Calculated properties

With DFT-PBEsol, we obtain for Ba$_4$PbSeI$_2$ (P2/m, monoclinic) (biaxially strained by -4.5% in the (001) plane, cell otherwise fixed) an energy relative to the unstrained cell of 31.38 meV/atom and a mean in-plane stress, positive in tension of -2.956 GPa.
With HSEsol, we obtain for YCr$_2$AlO$_6$ (R3, rhombohedral) (R3-type order, 100% pairs of dissimilar atoms) a largest spin moment on one atom of 2.611 μB.
With MACE-MPA-0 (machine-learned potential), we obtain for Ti$_3$Mo$_2$Al (P4/mmm, tetragonal) (4 GPa) a volume of 15.7 Å³ per atom.
With r2SCAN+D3(BJ), we obtain for C$_6$H$_9$N$_3$S$_2$ (P2$_1$, monoclinic) ((001)-plane biaxial strain: +2.4%) a volume of 12.1 Å³ per atom.
Calculations on In$_7$NAs$_3$Bi$_3$ (R3m, rhombohedral) with AM05 yield a density of states within about 0.4 eV of the Fermi level of 0.172 states/eV per atom.
With r2SCAN+D3(BJ), we obtain for HfTaSe$_4$ (P$\bar{3}$m1, trigonal) (biaxially strained by +1.5% in the (0001) plane, cell otherwise fixed) a mean distance to the nearest neighbour of 2.638 Å, a shortest distance from Se to its first shell of neighbours of 2.628 Å and a longest distance from Se to its first shell of neighbours of 2.649 Å.
Calculations on KCoF3 (P4/mmm) with DFT-HSE06 yield a magnetic moment of 0.00 μB per atom.
With AM05, we obtain for orthorhombic Ti$_3$Sn ((001)-plane biaxial strain: -4.5%) a volume of 16.2 Å³ per atom.
With DFT (LDA), we obtain for B2 TiCo (Pm$\bar{3}$m, cubic) a density of states within about 0.2 eV of the Fermi level of 1.468 states/eV per atom, a mean Fermi velocity of 2.986 10⁵ m/s and a largest spin moment on one atom of 0.000 μB.
With DFT-PBEsol, we obtain for In$_3$AlNAs$_3$ (P3m1, trigonal) ((0001)-plane biaxial strain: -1.2%) an energy relative to the unstrained cell of 2.786 meV/atom and a mean in-plane stress, positive in tension of -1.561 GPa.
Calculations on C$_{10}$H$_{12}$N$_2$ (P2$_1$/c, monoclinic) (1.5 GPa) with rVV10 yield a hole mass (harmonic mean over directions) of 1.669 m_e.
With DFT-r2SCAN, we obtain for CsCl-type lanthanum antimonide (Pm$\bar{3}$m, cubic) a volume of 31.3 Å³ per atom. As measured, LaSb (Fm-3m) has a volume of 34.35 Å³/atom (diffraction).